## AuMg, (110) slab, about 9 Å thick
PBE results
N(E) within ~0.2 eV of EF: 0.333 states/eV per atom

## CoPd [R-3m]
LDA results
N(E) within ~0.2 eV of EF: 1.211 states/eV per atom
avg. Fermi velocity vF: 3.266 10⁵ m/s
spin polarization near the Fermi level: -76.61 %
largest local magnetic moment (spin contribution): 1.877 μB
observed: Co0.5Pd0.5 (alloy, Fm-3m): ordered moment = 1.97 μB (for Co, magnetic diffuse neutron scattering)

## TiPdSi2 [P21/m], (010) surface, 5.3 Å film
BLYP results
N(E) within ~0.2 eV of EF: 0.643 states/eV per atom

## PtPdSi2 [Pmc21]
PBEsol results
N(E) within ~0.2 eV of EF: 0.241 states/eV per atom

## YSc2N3 [P-3m1], (10-10) surface, 8.5 Å film
PBE results
N(E) within ~0.2 eV of EF: 0.368 states/eV per atom

## ZrWN2 [P-6m2], (11-20) surface, 3.7 Å film
r2SCAN results
N(E) within ~0.2 eV of EF: 0.438 states/eV per atom

## ZrTiNbN3 [Imm2]
r2SCAN results
N(E) within ~0.2 eV of EF: 0.377 states/eV per atom

## LaSb2 [Cmce], (110) surface, 4.4 Å film
WC results
N(E) within ~0.2 eV of EF: 0.269 states/eV per atom